Q: What does LAK give for InSc$_3$Y$_2$N$_6$ (space group #6)?
A: The theoretical maximum gap around the Fermi energy is 1.058 eV and the theoretical HOMO-LUMO gap is 1.058 eV.

Q: What does r2SCAN+rVV10 give for a cesium-on-rubidium substitution (Cs$_{\mathrm{Rb}}$) in VRb$_2$F$_4$ (space group #139) (1-in-8 replacement)?
A: The substitution energy E$_{sub}$ is 0.04 eV.

Task: estimate the DFT-PBEsol result for a vanadium-on-phosphorus substitution in chalcopyrite-type CuPN$_2$ (1-in-10 replacement).
Answer: substitution energy E$_{sub}$ -1.14 eV

Task: estimate the optB88-vdW result for Y5Ge3 (space group P63/mcm).
Answer: average DOS within approximately ±0.4 eV of the Fermi level 0.623 states/eV per atom

Task: estimate the MACE-MPA-0 (machine-learned potential) result for ZnPt$_4$Fe(110) (space group #123) (5.8 Å thick).
Answer: specific surface energy 1.89 J/m2

Task: estimate the MACE-MPA-0 (machine-learned potential) result for indium bismuthide (InBi) (space group #10).
Answer: volume 30.5 Å3/atom
In the lab, InBi (P4/nmm) shows a volume of 29.88 Å³/atom (diffraction).

Q: What does DFT-HSE06 give for GaZnCuSe$_3$(010) (space group #8) (7.9 Å thick)?
A: The CBM depth below vacuum is 3.56 eV.

Task: estimate the DFT-HSE06 result for AuNbSe$_2$(11$\bar{2}$0) (space group #194) (8.5 Å thick).
Answer: theoretical energy band gap 0.00 eV

Q: What does DFT-r2SCAN give for Rh$_3$Cr(311) (space group #221) (4.5 Å thick) (remark: doubtful)?
A: The E$_{vac}$ − E$_F$ is 4.88 eV.

Task: estimate the DFT-HSE06 result for a neutral O interstitial in CdZn3S3Se (space group Cm) (32-atom cell, from the pure elements).
Answer: formation energy 0.28 eV

Task: estimate the HSE06+BSE result for Mg$_5$SrO$_6$ (space group #12).
Answer: refractive index at 589 nm including excitonic effects 1.929

Task: estimate the DFT-PBEsol result for H substituting for O (site 1 of 4) in LaVO4 (space group P21/c) (1 in 16).
Answer: net spin magnetization integrated over the cell 1 μB and maximum site-projected spin moment 0.592 μB

Task: estimate the DFT-PBEsol result for a (110) film of Y5RuCu4 (about 7 Å thick, with Au for the outermost Cu).
Answer: E$_{vac}$ − E$_F$ 3.55 eV

Q: What does DFT-r2SCAN give for a chlorine-on-oxygen substitution (Cl$_{\mathrm{O}}$) (site 5 of 7) in Ti$_3$LaO$_7$ (space group #11) (1-in-28 replacement) (remark: doubtful: a missing or small moment may come from starting with too little spin, or none)?
A: The substitution energy E$_{sub}$ is 4.20 eV.

Task: estimate the DFT-PBEsol result for In$_4$ScN$_5$ (space group #87) (remark: doubtful).
Answer: static ε$_r$ 44.0

Q: What does PET-OMat-S (machine-learned potential) give for GaZnHf$_4$ (space group #124) (remark: without LO-TO splitting)?
A: The top zone-centre optical mode is 274 cm-1.

Task: estimate the DFT (LDA) result for Sc$_2$CSe(11$\bar{2}$0) (space group #160) (5.6 Å thick).
Answer: ionisation energy 3.56 eV

Q: What does DFT-r2SCAN give for PtPd$_3$Nb$_4$Ge$_4$ (space group #6)?
A: The average DOS within approximately ±0.4 eV of the Fermi level is 0.542 states/eV per atom, the Voigt–Reuss–Hill shear modulus is 66.60 GPa, the aggregate Young's modulus Y (VRH) is 179.2 GPa, the ΔE$_{mix}$ vs. Pnma NbPtGe and Pnma NbPdGe is -3.152 meV per atom, the Poisson's ratio (Hill) is 0.345 and the speed of sound (longitudinal, polycrystalline) is 5.246 km/s.

Task: estimate the DFT-r2SCAN result for AlIn$_3$Pd$_4$ (space group #123) (remark: doubtful).
Answer: average DOS within approximately ±0.4 eV of the Fermi level 0.289 states/eV per atom

Q: What does r2SCAN+D3(BJ) give for neutral gallium on the indium site (Ga$_{\mathrm{In}}$) (site 1 of 4) in GaIn$_2$PAs$_2$ (space group #156) (48-atom supercell, referenced to the pure elements)?
A: The formation energy is -0.19 eV.

Q: What does DFT-r2SCAN give for Cu$_6$ScSi$_2$ (space group #123)?
A: The a-axis length is 3.813 Å and the lattice parameter c is 8.151 Å.

Q: What does DFT-HSE06 give for the (110) surface of Ag2Cu (space group Fmmm) (7.6 Å film) (remark: doubtful: it includes the strain energy of another functional's geometry)?
A: The specific surface energy is 1.07 J/m2.

Q: What does DFT-r2SCAN give for a copper-on-gold substitution (Cu$_{\mathrm{Au}}$) (site 1 of 3) in Ga$_3$Au$_4$La$_2$Si (space group #21) (1-in-12 replacement)?
A: The substitution energy E$_{sub}$ is 0.65 eV.

Task: estimate the DFT-r2SCAN result for Cd substituting for Cu in NaCu3V4O12 (space group Im-3) (1 in 6).
Answer: average bond length at the dopant site (4 nearest neighbors) 2.189 Å